Computed values

formula, symmetry, case, experimental value, method, volume [Å³/atom]
ScSbO₄, P2₁/c, -, -, PET-OMAD-S (machine-learned potential), 11.9
ordered In₀.₅Al₀.₅P₀.₅As₀.₅, P3m1, -1.5% uniaxial strain along [1-100], -, GGA-PBEsol, 23.9
InAgGeTe₄, I4̄, -, -, r²SCAN, 34.6
Si₄C₃Ge, P4̄3m, at 16 GPa, -, MACE-MPA-0 (machine-learned potential), 11.8
MgHgZn3S3Te2, Cm, -, -, r²SCAN, 24.8
LuCsS₂, R3̄m, -, -, HSE, 28.0
AlCo₇, Fm3̄m, -0.75% uniaxial strain along [001], -, MEAM (force field), 11.9
Li₂CsAsBr₆, R3̄, -, -, r²SCAN, 34.5
Heusler Ni₂MnSb, Fm3̄m, -, volume = 13.50 Å³/atom (diffraction), OFR2, 13.4
ZnSr, R3̄m, -, -, GGA-PBEsol, 32.9
CuZnLi₂Fr₂Po₄, C222, -, -, GGA-PBEsol, 32.1
SbNbO₄, Cmc2₁, +1.6% biaxial strain in the (001) plane, unstrained SbNbO4 (Pna21): volume = 13.47 Å³/atom (diffraction), PET-MAD-S 1.6+D3(BJ) (machine-learned potential), 13.9
Ag₂MgSiSe₄, I4̄2m, +1.5% uniaxial strain along [001], -, r²SCAN, 25.3
Nb2RhSi2, P4/mbm, -, -, optB88-vdW, 15.3
Ga₃V₂Ti, Cmmm, -1.2% uniaxial strain along [010], -, PET-OMAD-S (machine-learned potential), 14.0
ordered Zr₀.₂₅Ti₀.₇₅Sb₀.₅P₀.₅, P3m1, -, -, optB86b-vdW, 18.7